How well do first-principles methods describe Sb2(HPO3)3 (P-1)?

Volume: expt.: 13.85 Å³/atom (diffraction) | calculated: r2SCAN 14.28 Å³/atom; r2SCAN+rVV10 13.59 Å³/atom
Density: expt.: 3.33 g/cm³ (triclinic, single crystal) | calculated: r2SCAN 3.31 g/cm³; r2SCAN+rVV10 3.47 g/cm³